r2SCAN meta-GGA run on ZrTi3CrMn3Fe4 (space group Cm) finished: largest atom-resolved magnetic moment = 2.77 μ_B, μ_0M_s = 0.72 T, magnitude of the spin polarization at the Fermi level = 14 %
r2SCAN meta-GGA run on Cr2Ga7Ge (space group R-3m) (remark: the magnetic order is undecided) finished: largest atom-resolved magnetic moment = 0.23 μ_B, μ_0M_s = 0.00 T, magnitude of the spin polarization at the Fermi level = 0.00 %, energy by which FM order is favored over the best competing order = -3.3 meV per magnetic atom
r2SCAN meta-GGA run on chromium(III) sulfide (space group R-3c) finished: largest atom-resolved magnetic moment = 2.79 μ_B, μ_0M_s = 0.82 T, energy by which FM order is favored over the best competing order = 24 meV per magnetic atom [experiment: Cr2S3 (β, R-3): ordered moment 1.72 μB (for Cr, 4.2 K, Cr I site)]
r²SCAN+U run on M-type hexaferrite CaFe12O19 finished: largest atom-resolved magnetic moment = 3.96 μ_B, μ_0M_s = 0.68 T, energy by which FM order is favored over the best competing order = -236 meV per magnetic atom
HSE06 hybrid DFT run on ZnFe2S4 (space group Ama2) finished: largest atom-resolved magnetic moment = 3.76 μ_B, μ_0M_s = 0.00 T, energy by which FM order is favored over the best competing order = -284 meV per magnetic atom
r2SCAN meta-GGA run on Ti3Se (space group Pm-3n) (remark: the magnetic order is undecided) finished: largest atom-resolved magnetic moment = 0.21 μ_B, μ_0M_s = 0.00 T, magnitude of the spin polarization at the Fermi level = 0.00 %, energy by which FM order is favored over the best competing order = -2 meV per magnetic atom
r2SCAN meta-GGA run on Fe4Ru5Rh3Sn4 (space group P-43m) finished: largest atom-resolved magnetic moment = 3.42 μ_B, μ_0M_s = 0.92 T, magnitude of the spin polarization at the Fermi level = 11 %, energy by which FM order is favored over the best competing order = 188.2 meV per magnetic atom
r²SCAN+rVV10 run on TiMn3RuP4 (space group P21/m) finished: largest atom-resolved magnetic moment = 3.24 μ_B, μ_0M_s = 0.00 T, magnitude of the spin polarization at the Fermi level = 0.00 %, energy by which FM order is favored over the best competing order = -72 meV per magnetic atom
r2SCAN meta-GGA run on Na2NiScO4 (space group P-1) (remark: the magnetic order is undecided) finished: largest atom-resolved magnetic moment = 0.87 μ_B, μ_0M_s = 0.00 T, energy by which FM order is favored over the best competing order = -1 meV per magnetic atom
r²SCAN+U run on CoPdTiO6 (space group P2/c) finished: largest atom-resolved magnetic moment = 0.92 μ_B, μ_0M_s = 0.00 T, energy by which FM order is favored over the best competing order = -13.1 meV per magnetic atom
r2SCAN meta-GGA run on L10 NiPt finished: largest atom-resolved magnetic moment = 0.97 μ_B, μ_0M_s = 0.57 T, magnitude of the spin polarization at the Fermi level = 61 %, energy by which FM order is favored over the best competing order = 37 meV per magnetic atom [experiment: Ni0.5Pt0.5 (alloy, Fm-3m): ordered moment 0.28 μB (for Ni, magnetic diffuse neutron scattering), saturation moment per atom 0.22 μB (average moment per atom)]
r²SCAN+rVV10 run on Fe2ScSbS5 (space group C2/m) finished: largest atom-resolved magnetic moment = 3.17 μ_B, μ_0M_s = 0.00 T, energy by which FM order is favored over the best competing order = -139 meV per magnetic atom
r2SCAN meta-GGA run on Mn2Au3Si (space group P4/nmm) (remark: the magnetic order is undecided) finished: largest atom-resolved magnetic moment = 4.17 μ_B, μ_0M_s = 0.00 T, magnitude of the spin polarization at the Fermi level = 0.00 %, energy by which FM order is favored over the best competing order = -4 meV per magnetic atom
r2SCAN meta-GGA run on V2GeN (space group P63/mmc) finished: largest atom-resolved magnetic moment = 1.00 μ_B, μ_0M_s = 0.00 T, magnitude of the spin polarization at the Fermi level = 0.00 %, energy by which FM order is favored over the best competing order = -45 meV per magnetic atom
r²SCAN+U run on SrCuCrF6 (space group P212121) (remark: the magnetic order is undecided) finished: largest atom-resolved magnetic moment = 2.42 μ_B, μ_0M_s = 0.29 T, energy by which FM order is favored over the best competing order = 0.0 meV per magnetic atom
r²SCAN+rVV10 run on Ir2SiO7 (space group C2/c) finished: largest atom-resolved magnetic moment = 0.29 μ_B, μ_0M_s = 0.00 T, magnitude of the spin polarization at the Fermi level = 0.00 %, energy by which FM order is favored over the best competing order = -13 meV per magnetic atom
r²SCAN+rVV10 run on TaNb2Se5 (space group R3m) (remark: the magnetic order is undecided) finished: largest atom-resolved magnetic moment = 1.07 μ_B, μ_0M_s = 0.00 T, magnitude of the spin polarization at the Fermi level = 0.00 %, energy by which FM order is favored over the best competing order = -1 meV per magnetic atom
r²SCAN+rVV10 run on FeScSe3 (space group P21/m) finished: largest atom-resolved magnetic moment = 3.36 μ_B, μ_0M_s = 0.00 T, energy by which FM order is favored over the best competing order = -350 meV per magnetic atom
r2SCAN meta-GGA run on Ba2Mn2O5 (space group C2) finished: largest atom-resolved magnetic moment = 3.11 μ_B, μ_0M_s = 0.00 T, energy by which FM order is favored over the best competing order = -86 meV per magnetic atom
r2SCAN meta-GGA run on Hf2Ti2VMn6Si (space group P-3m1) finished: largest atom-resolved magnetic moment = 2.50 μ_B, μ_0M_s = 0.55 T, magnitude of the spin polarization at the Fermi level = 3 %
r2SCAN meta-GGA run on FeRh7Be4Al4 (space group P-43m) (remark: the magnetic order is undecided) finished: largest atom-resolved magnetic moment = 2.79 μ_B, μ_0M_s = 0.17 T, magnitude of the spin polarization at the Fermi level = 61 %, energy by which FM order is favored over the best competing order = 3 meV per magnetic atom
r2SCAN meta-GGA run on MnFeGa2 (space group P4/mmm) finished: largest atom-resolved magnetic moment = 3.35 μ_B, μ_0M_s = 0.16 T, magnitude of the spin polarization at the Fermi level = 2 %, energy by which FM order is favored over the best competing order = -93 meV per magnetic atom
r²SCAN+rVV10 run on CoNb3S6 (space group P6322) finished: largest atom-resolved magnetic moment = 2.05 μ_B, μ_0M_s = 0.00 T, magnitude of the spin polarization at the Fermi level = 0.00 %, energy by which FM order is favored over the best competing order = -15 meV per magnetic atom [experiment: ordered moment 1.96 μB (single crystal, for Co, single-crystal neutron diffraction)]
r²SCAN+U run on NiHfO3 (space group R-3) finished: largest atom-resolved magnetic moment = 1.72 μ_B, μ_0M_s = 0.00 T, energy by which FM order is favored over the best competing order = -1.7 meV per magnetic atom